First-principles data

formula & space group & case & experimental value & method & remark & result \\
\hline
orthorhombic Au4Pt & Immm & - & - & rVV10 & - & density of states within about 0.2 eV of the Fermi level 0.377 states/eV per atom \\
orthorhombic InB3AsSb3 & Amm2 & - & - & PBEsol+D3(BJ) & doubtful: it includes the strain energy of another functional's geometry & energy of formation 0.39 eV per atom \\
Ta2FeIr2NiZn2 & P-4m2 & - & - & PET-OMat-S (machine-learned potential) & - & elastic constant C44 113.8 GPa; Poisson's ratio (Hill average) 0.370; longitudinal speed of sound in a polycrystal 4.535 km/s; transverse speed of sound in a polycrystal 2.060 km/s; elastic Debye temperature 285.2 K \\
BaSiV2O8 & P-3m1 & - & - & r2SCAN meta-GGA & - & volume 14.3 Å³ per atom \\
monoclinic Al4CoTa2 & Cm & - & - & HSE06 hybrid DFT & - & volume 15.5 Å³ per atom \\
orthorhombic LuGe3 & Cmcm & - & - & DFT (PBEsol) & - & lowest optical phonon at the zone centre (negative if imaginary) 60.98 cm⁻¹ \\
tetragonal GaIr2W & P4/mmm & - & - & DFT (PBEsol) & without LO-TO splitting & top optical phonon 230 cm⁻¹ \\
CoAgInSb & Pmn21 & on the lattice of CoNiInSb & - & PBEsol+DMFT & - & largest lasting moment of a d shell in the paramagnet 0.140 μB; largest instantaneous moment of a d shell 1.313 μB; mass enhancement of the quasiparticles 1.270 \\
triclinic C7H10Se5 & P1 & - & - & DD-r2SCANH & - & calculated smallest direct gap 3.419 eV \\
9R-BaRuO3 & R-3m & - & - & r2SCAN meta-GGA & - & calculated band gap 0.00 eV \\
cubic ordered Ta0.5Nb0.5W0.5Mo0.5 & F-43m & - & - & r2SCAN meta-GGA & - & volume 16.7 Å³ per atom \\
L10 NiPt & P4/mmm & +2.4% biaxial strain in the (100) plane, other dimensions held & unstrained Ni0.5Pt0.5 (alloy, Fm-3m): saturation moment per atom = 0.22 μB (average moment per atom) & r2SCAN+SOC & - & net moment 0.62 μB per atom \\
tetragonal Zn2Cd2RbAs3 & P-4m2 & - & - & HSE06 hybrid DFT & - & calculated smallest direct gap 1.008 eV \\
monoclinic ZrCdSi2O7 & C2 & - & - & optB86b-vdW & - & calculated band gap 3.71 eV \\
trigonal Pt2SnS2Se4 & P3m1 & -2.4% uniaxial strain parallel to [1-100] & - & r2SCAN+D3(BJ) & - & lattice constant a 3.640 Å; lattice constant c 16.79 Å; density 7.546 g/cm³; mean distance to the nearest neighbour 2.505 Å; shortest distance from Sn to its first shell of neighbours 2.561 Å; longest distance from Sn to its first shell of neighbours 2.673 Å \\
orthorhombic ordered Ge0.375Si0.625 & Fmm2 & - & - & DFT-LDA & doubtful: it includes the strain energy of another functional's geometry & energy of formation 0.01 eV per atom \\
trigonal Al3In3P4As2 & P3m1 & (0001)-plane biaxial strain: +3%, cell clamped out of plane & - & AM05 & - & mean electron mass 0.07 electron masses \\
orthorhombic Al4Pt2W2Nb & C222 & - & - & PBEsol+DMFT & - & largest lasting moment of a d shell in the paramagnet 0.164 μB; largest instantaneous moment of a d shell 1.755 μB; mass enhancement of the quasiparticles 1.034 \\
monoclinic ZnSr2O2Cl2 & C2/m & - & - & rev-vdW-DF2 & doubtful & hole mass (harmonic mean over directions) 2.328 m_e \\
C2H7N3Se2 & P-1 & - & - & HSE06+D3 & - & calculated smallest direct gap 2.057 eV \\
C38H22 & P21/c & - & - & rVV10 & - & calculated band gap 1.24 eV \\
trigonal PtSn2S3Se3 & P3m1 & (0001) in-plane biaxial strain of +1.6% & - & rev-vdW-DF2 & - & calculated band gap 0.00 eV \\
TiSnSSe3 & Cm & - & - & r2SCAN+rVV10 & - & lattice constant a 13.84 Å; lattice constant b 3.627 Å; lattice constant c 6.499 Å; density 4.999 g/cm³; mean distance to the nearest neighbour 2.555 Å; β of the conventional cell 117.5 ° \\
tetragonal In8Zn & I4/mmm & - & - & MS-B86bl & doubtful & density of states within about 0.2 eV of the Fermi level 0.394 states/eV per atom \\
cubic Fe2MnSi & Pm-3m & - & - & optPBE-vdW & not the ground state; doubtful: it includes the strain energy of another functional's geometry & energy of formation -0.19 eV per atom \\
tetragonal CrLi2RbO4 & I-42m & magnetic moments reversed on every other (110) plane & - & vdW-DF-cx & doubtful: it includes the strain energy of another functional's geometry & energy relative to the ferromagnetic start -0.39 meV per Cr atom \\
rhombohedral Ga2ScBN4 & R3m & - & - & HSE06+BSE & - & refractive index at 589 nm with excitons 2.513 \\
tetragonal Cl & I4/mmm & - & Cl (Cmce): volume = 29.05 Å³/atom (diffraction) & vdW-DF3-opt1 & - & volume 21.9 Å³ per atom \\
tetragonal Mo3Zr4 & I4/mmm & - & - & r2SCAN meta-GGA & - & density 7.960 g/cm³; mean distance to the nearest neighbour 2.835 Å; lattice constant a 3.294 Å; lattice constant c 25.10 Å; mean distance from the Zr site to its 8 nearest neighbours 3.030 Å \\
Ta2PtNiCu2Al2 & P-4m2 & - & - & HSE06 hybrid DFT & - & calculated band gap 0.00 eV \\
tetragonal In2Ca3O6 & I4/mmm & using the Sr3In2O6 cell parameters & - & r2SCAN+rVV10 & - & median energy of the optical transitions 7.260 eV \\
orthorhombic VO2 & Fmm2 & using the TaO2 cell parameters & - & HSE06+D3(BJ) & - & net moment 0.33 μB per atom \\